According to r2SCAN, Sr<sub>3</sub>GeN (Pm-3m, No. 221) has a theoretical band gap of 0.00 eV.
According to r2SCAN+rVV10, intermetallic LuCr<sub>2</sub>Ga (Fm-3m, No. 225) has a theoretical band gap of 0.85 eV.
At the HSE06 level, Li11Ta3O9F4 (Cm) shows a theoretical band gap of 2.72 eV.
According to HSE06, cesium telluride (Cs<sub>2</sub>Te<sub>5</sub>) (C2/m, No. 12) has a theoretical band gap of 1.03 eV.
At the HSE06 level, YBi2O4Cl (P4/mmm) shows a theoretical band gap of 2.40 eV. In the lab, it shows a band gap of 2.5 eV (powder, diffuse reflectance).
According to HSE06, AgInSiTe<sub>4</sub> (Pc, No. 7) has a theoretical band gap of 1.75 eV.
According to r2SCANh, lithium mercury cadmium antimonide (Li<sub>3</sub>HgCd<sub>2</sub>Sb<sub>3</sub>) (I-4m2, No. 119) has a theoretical band gap of 0.61 eV.
According to r2SCAN+D4, copper zirconium chloride (Cu<sub>2</sub>ZrCl<sub>6</sub>) (C2, No. 5) has a theoretical band gap of 1.57 eV.
At the DD-r2SCANH with spin-orbit coupling level, LuO(OH) (lutetium oxyhydroxide) (P2<sub>1</sub>/m, No. 11) shows a theoretical band gap of 6.91 eV.
At the HSE06 level, B<sub>2</sub>AsS (P-3m1, No. 164) shows a theoretical band gap of 0.75 eV.
According to r2SCAN+rVV10, Bi<sub>2</sub>Br<sub>3</sub>Cl<sub>3</sub> (P-3, No. 147) has a theoretical band gap of 3.44 eV.
According to HSE06, RbSb2F11 (P-1) has a theoretical band gap of 6.90 eV.